Simulation summary

PBEsol run on sylvanite (AuAgTe4), +0.75% uniaxial strain along [010] finished: mean atomic volume = 27.0 Å^3/atom [measured: unstrained AuAgTe4 (P2/c): volume 27.76 Å³/atom (diffraction)]
MACE-MPA-0+D3(BJ) (machine-learned potential) run on Si3P4 [#176], at 0.5 GPa finished: mean atomic volume = 20.4 Å^3/atom